First-principles data

[rSCAN] NS3Y4 (Cmmm): calculated band gap = 0.00 eV
[BLYP] AsCaCs (P4/nmm): calculated band gap = 1.36 eV
[DFT (LDA)] Mo8Pd (I4/mmm) (remark: doubtful: it includes the strain energy of another functional's geometry): energy of formation = 0.12 eV per atom
[DFT (PBEsol)] B2Ta2W (P4/mbm): resistivity at 300 K = 19.0 μΩ cm
[DFT (PBEsol)] Hg3STe2 (C2): volume = 28.1 Å³ per atom
[MACE-MPA-0 (machine-learned potential)] LaPt2ZnSi2 (P-3m1): volume = 18.3 Å³ per atom
[DFT (r2SCAN)] AlN3Sc2 (C2/m): lowest optical phonon at the zone centre (negative if imaginary) = 89.19 cm⁻¹
[DFT (r2SCAN)] TiO2 (Pna21), -1% uniaxial strain along [010]: mean electronic relative permittivity = 2.985, long-wavelength refractive index (mean over directions) = 1.728 [measured: unstrained TiO2 (phase not stated): refractive index 2.7; unstrained TiO2 (rutile, P42/mnm): electronic permittivity 7.3 (square of refractive index)]
[rev-vdW-DF2] AsB3N2 (C222), keeping the B3N2P lattice: calculated smallest direct gap = 0.495 eV
[DFT (PBEsol)] CuAl2-type NiZr2: volume = 17.7 Å³ per atom [measured: volume 18.47 Å³/atom (diffraction)]
[PET-OMAD-S+D3(BJ) (machine-learned potential)] KLaTl2I6 (R3) (remark: doubtful: it relaxed to a cell whose proportions differ from the given one's by over 8%): volume = 42.2 Å³ per atom
[DFT (r2SCAN)] B4V3 (Immm): lattice constant a = 2.968 Å, lattice constant b = 3.025 Å, lattice constant c = 13.15 Å, density = 5.513 g/cm³, mean distance to the nearest neighbour = 1.951 Å, shortest distance from V to its first shell of neighbours = 2.205 Å [measured: a = 2.982, b = 3.06, c = 13.225 Å (295 K, diffraction, on the paper's own axes), density 5.35 g/cm³ (Cr3B4 type)]
[DFT (r2SCAN)] ordered MgS0.8Se0.2 (I4/mmm): elastic constant C13 = 42.86 GPa, elastic constant C33 = 146.3 GPa, elastic constant C44 = 57.77 GPa, Poisson's ratio (Hill average) = 0.211, longitudinal speed of sound in a polycrystal = 7.077 km/s, transverse speed of sound in a polycrystal = 4.280 km/s
[HSE06+D3(BJ)] La4Sb2S3 (P-3m1): lowest optical phonon at the zone centre (negative if imaginary) = 32.98 cm⁻¹
[DFT (PBEsol)] CuVZr (Imma) (remark: doubtful): resistivity at 300 K = 152.5 μΩ cm
[PET-OMAD-S+D3(BJ) (machine-learned potential)] Al4As3Ga2Sb3 (Pmm2): volume = 25.0 Å³ per atom
[DFT (LDA)] Tl2Ga2S3Te (P3m1), at 2 GPa (remark: without LO-TO splitting): top optical phonon = 289 cm⁻¹
[LAK] AlGaPo4Sr (I222) (remark: doubtful: it includes the strain energy of another functional's geometry): energy of formation = -0.58 eV per atom
[HISS] Rh3In (Pm-3m), on the lattice of Pt3In: lowest optical phonon at the zone centre (negative if imaginary) = 120.3 cm⁻¹
[vdW-DF-cx] Al3Fe3Pt2RuTi3 (Imm2) (remark: doubtful: it includes the strain energy of another functional's geometry): energy of formation = -0.74 eV per atom
[MACE-MPA-0+D3(BJ) (machine-learned potential)] ordered ZnSe0.5Te0.5 (P3m1) (remark: without LO-TO splitting): top optical phonon = 208 cm⁻¹
[r2SCAN+rVV10+SOC] ordered In0.5Ga0.5P0.5Sb0.5 (Pmn21): density of states within about 0.2 eV of the Fermi level = 0.017 states/eV per atom
[vdW-DF2] RbRhSe2 (R3m): energy of formation = -0.79 eV per atom
[DFT (PBEsol)] NaLuTe2 (R-3m) (remark: without LO-TO splitting): top optical phonon = 158 cm⁻¹
[vdW-DF2] B4N3P (Cm): hole mass (harmonic mean over directions) = 0.372 m_e
[PET-OMAD-S (machine-learned potential)] RhSn (P63/mmc), on the lattice of RhBi: lowest optical phonon at the zone centre (negative if imaginary) = 103.8 cm⁻¹
[hybrid DFT (HSE06)] Hg2Mg4SeTe5 (P3m1), +1.6% uniaxial strain along [11-20]: calculated band gap = 0.66 eV
[DFT (PBEsol)] CuFr5O2Te (P4/mmm), -3% (110) biaxial strain: volume = 37.2 Å³ per atom
[DFT (r2SCAN)] Li2LaAlO4 (I-42m), +2.4% biaxial strain in the (110) plane (remark: without LO-TO splitting): top optical phonon = 684 cm⁻¹
[DFT (LDA)] AlRu3Ti2 (P4/mmm), +2.4% (001) biaxial strain: density of states within about 0.2 eV of the Fermi level = 0.475 states/eV per atom
[rVV10] PbS2Se2Ti (P3m1), keeping the SnTiS2Se2 lattice: calculated band gap = 0.00 eV
[hybrid DFT (HSE06)] ordered Mg0.25Hg0.75S0.75Se0.25 (R3m): calculated band gap = 0.51 eV